At the HSE06 level, monoclinic Dy10TiSi9O34 (space group Cm) (remark: 4f levels left out) shows a calculated E_gap of 4.91 eV.

At the HSE06 level, orthorhombic MgCoCrO4 (space group Imma) shows a calculated E_gap of 3.48 eV.

At the HSE06 level, monoclinic RbLi2Bi2SbSe3S3 (space group C2/m) shows a calculated E_gap of 1.76 eV.

At the HSE06 level, rhombohedral sodium metaniobate (NaNbO3) (space group R3c) shows a calculated E_gap of 4.32 eV. Experimentally, NaNbO3 (Pbcm) has an optical gap of 3.5 eV (at an unstated temperature, by electron energy-loss spectroscopy, on a polycrystal).